Computed values

We ran MACE-MPA-0 (machine-learned potential) on orthorhombic copper tin telluride Cu2SnTe3 (Cmc2_1, No. 36) (+1% biaxial strain in the (001) plane) and found that its volume per atom is 29.9 Å³/atom. We ran PET-OMat-S (machine-learned potential) on trigonal tantalum niobium chromium carbide Ta3Nb2CrC6 (P3m1, No. 156) (-4.5% uniaxial strain along [1-100]) and found that its volume per atom is 10.7 Å³/atom. When orthorhombic Sc4P3S (Cmmm, No. 65) (+0.8% biaxial strain in the (100) plane) is calculated with r2SCAN meta-GGA, the volume per atom is 18.7 Å³/atom. When tetragonal Ti-Ni-Al compound TiNi4Al5 (P4/mmm, No. 123) is calculated with DFT (PBEsol), the volume per atom is 12.5 Å³/atom. We ran PET-OMat-S (machine-learned potential) on tetragonal Mn-Sn compound MnSn2 (I4/mcm, No. 140) and found that its volume per atom is 19.3 Å³/atom. Measurements on it find a volume of 19.94 Å³/atom (157 K, diffraction). We ran EAM (force field) on orthorhombic Fe-Cu compound FeCu2 (Fmmm, No. 69) (remark: not the ground state) and found that its volume per atom is 11.9 Å³/atom. When rhombohedral Ta-W-Co compound Ta2WCo9 (R3m, No. 160) is calculated with DFT-LDA, the volume per atom is 11.1 Å³/atom. We ran vdW-DF-C09 on cubic perovskite KNbO3 and found that its volume per atom is 12.7 Å³/atom. Measurements on KNbO3 (P4mm) find a volume of 12.98 Å³/atom (diffraction). We ran r2SCAN meta-GGA on monoclinic Mn-Co-Pd-Au compound MnCoPdAu6 (Cm, No. 8) and found that its volume per atom is 16.4 Å³/atom. When orthorhombic Ta-Mo-W-Co compound Ta6MoW4Co (Imm2, No. 44) is calculated with r2SCAN+rVV10, the volume per atom is 16.2 Å³/atom. When trigonal sodium iridium fluoride Na2IrF6 (P-31m, No. 162) (at 10 GPa) is calculated with r2SCAN+rVV10 (remark: doubtful: the run may have ended in a false, metastable or unconverged electronic or spin state), the volume per atom is 11.2 Å³/atom. When tetragonal Ga5P2AsSb2 (I-4m2, No. 119) (-3% biaxial strain in the (001) plane) is calculated with PET-MAD-S 1.6 (machine-learned potential), the volume per atom is 23.2 Å³/atom.